We ran DFT-LDA on HfSiO4 in R-3m, No. 166 ((0001) in-plane biaxial strain of +1.5%) and found that its strain energy is 4.555 meV per atom and its mean in-plane normal stress in the tension-positive convention is 2.192 GPa.
We ran rigid-ion Morse (force field) on MnO in R-3m (-3% biaxial strain in the (0001) plane) (remark: doubtful) and found that its strain energy is 16.77 meV per atom and its mean in-plane normal stress in the tension-positive convention is -8.577 GPa.
We ran MACE-MPA-0 (machine-learned potential) on TiPb2C3 in P3m1, No. 156 and found that its V/N is 16.0 Å3/atom.
Experimentally, NiAl (Pm-3m) has a C44 of 112 GPa (B2, single crystal, 298 K) and a Poisson's ratio of 0.31 (single crystal, aggregate average of measured single-crystal constants). When B2 NiAl in Pm-3m is calculated with DFT (PBE), the elastic constant C44 is 117.8 GPa, the isotropic Poisson ratio (VRH) is 0.308, the v_L (polycrystal) is 6.530 km s⁻¹, the shear sound speed (polycrystalline) is 3.442 km s⁻¹ and the Debye temperature Θ_D from the average sound velocity is 498.9 K.
When Ti (P63/mmc) is measured, the volume is 17.64 Å³/atom (diffraction). When fcc Ti is calculated with DFT (PBEsol), the V/N is 16.7 Å3/atom.
We ran DFT-LDA on Ba2HfPbO6 in P4/mmm, No. 123 and found that its computed energy band gap is 1.43 eV.
When NbMoRuCo in Pmmm, No. 47 is calculated with DFT (PBEsol), the density of states within about 0.2 eV of the Fermi energy is 1.068 states/eV per atom and the ⟨v_F⟩ is 4.496 10⁵ m/s.
When Mo4Cr2CN in P-3m1, No. 164 is calculated with PET-OMat-S (machine-learned potential), the V/N is 12.8 Å3/atom.
We ran DFT (PBEsol) on W2MoO9 in Cmmm, No. 65 (+2.4% strain along [010], no Poisson relaxation) and found that its mean nearest-neighbour (NN) spacing is 1.910 Å, its shortest bond length from W to its first coordination sphere is 1.901 Å and its maximum distance from W to its first-shell neighbors is 1.933 Å.
When K (Im-3m) is measured, the density is 0.856 g/cm³ (bcc, 291 K). When body-centered cubic K is calculated with DFT (PBE), the density is 0.882 g/cc.
We ran r2SCAN meta-GGA on HfMo3N4 in P2/m, No. 10 and found that its V/N is 10.4 Å3/atom.
When KYZr2O6 in P4/mmm, No. 123 (cell parameters taken from KLaZr2O6) is calculated with DFT (PBEsol) (remark: doubtful), the electron band mass is 0.52 m_0.
When SnWO5 in Pm is calculated with DFT (PBEsol) (remark: without LO-TO splitting), the maximum zone-center phonon frequency (no LO-TO splitting) is 877 cm-1.
We ran PBE+U on Ca3NiTiO6 in R-3c, No. 167 and found that its net spin moment is 0.18 μB/atom.
We ran DFT-LDA on a 2D form of InTe (in-plane ε_xx = ε_yy = -2%) (remark: without LO-TO splitting) and found that its maximum zone-center phonon frequency (no LO-TO splitting) is 218 cm-1.
We ran optB88-vdW on Ni2OS in P-6m2, No. 187 (under an applied pressure of 10 GPa) and found that its density of states within about 0.2 eV of the Fermi energy is 0.521 states/eV per atom and its ⟨v_F⟩ is 2.565 10⁵ m/s.
When Mo2As2O in R-3m, No. 166 (-1.5% [0001] uniaxial strain) is calculated with LAK, the V/N is 20.5 Å3/atom.
We ran DFT-LDA on a sheet of Ta3S5Te (+4% biaxial strain in its plane) (remark: doubtful) and found that its density of states within about 0.2 eV of the Fermi energy is 0.363 states/eV per atom.
As measured, unstrained C (graphite, P63/mmc) has a highest zone-centre phonon of 1588 cm⁻¹ (E2u intralayer mode, IR active, infrared reflectance). When graphite (C) in P63/mmc (+1% biaxial strain in the (0001) plane) is calculated with vdW-DF (remark: without LO-TO splitting), the maximum zone-center phonon frequency (no LO-TO splitting) is 1443 cm-1.
In experiments on TaC (Fm-3m), the volume is 11.04 Å³/atom (diffraction). We ran r2SCAN+rVV10 on rock-salt TaC and found that its V/N is 11.1 Å3/atom.
We ran PBE+D3(BJ) on TaSbCl in P3m1, No. 156 (under an applied pressure of 8 GPa) and found that its volume change is -10.20 %.
We ran DFT (PBEsol) on ordered Mg0.5Zn0.5O in R-3m, No. 166 (+1.5% [11-20] uniaxial strain) and found that its wavenumber of the lowest-lying optical phonon at the Brillouin zone centre (negative if imaginary) is 105.4 cm-1, its average ε_∞ is 4.127 and its long-wavelength refractive index n_∞ averaged over polarisation directions is 2.031.
We ran r2SCAN meta-GGA on In2GaSb3 in Imm2 (+3.6% uniaxial strain along [100]) (remark: doubtful: differences from other cells or methods may come from unequal k-meshes, smearings or other settings; without LO-TO splitting) and found that its maximum zone-center phonon frequency (no LO-TO splitting) is 204 cm-1.
When AlBN2 in Pmc21 is calculated with HSE06@PBE, the computed minimum direct band gap is 6.081 eV.
When YC6 in P63/mmc is calculated with DFT (PBEsol) (remark: doubtful), the ΔH_f is -0.09 eV/atom.
We ran DFT (PBE) on SnIn2GeO6 in P-6m2 (at 16 GPa) and found that its V/N is 12.3 Å3/atom.
When WTiO4 in C2/m, No. 12 ((001) in-plane biaxial strain of -1.5%) is calculated with DFT (PBE), the V/N is 11.6 Å3/atom.
When ordered Ga0.5In0.5Sb in P3m1, No. 156 is calculated with DFT-LDA, the V/N is 30.6 Å3/atom.
We ran DFT (PBEsol) on YScGaN3 in Imm2 and found that its density is 5.765 g/cc, its mean nearest-neighbour (NN) spacing is 2.193 Å, its a is 3.196 Å, its cell length b is 4.662 Å, its c is 9.494 Å and its average Ga-site bond length (6 nearest neighbors) is 2.242 Å.
In experiments on PdMg (Pm-3m), a = 3.17 Å (B2). When CsCl-type PdMg is calculated with r2SCAN meta-GGA, the density is 6.936 g/cc, the mean nearest-neighbour (NN) spacing is 2.729 Å, the a is 3.151 Å and the average Mg-site bond length (8 nearest neighbors) is 2.729 Å.
When cubic K3Bi (+2% strain along [110], no Poisson relaxation) is calculated with r2SCAN meta-GGA, the strain energy is 1.296 meV per atom and the uniaxial normal stress (compression negative) is 0.533 GPa.
Experiment gives Ba2BiNbO6 (double perovskite, R-3) a band gap of 2.8 eV (film, 300 K, UV-vis-NIR absorption). We ran HSE06@PBE on Ba2BiNbO6 in Amm2, No. 38 and found that its computed energy band gap is 1.60 eV.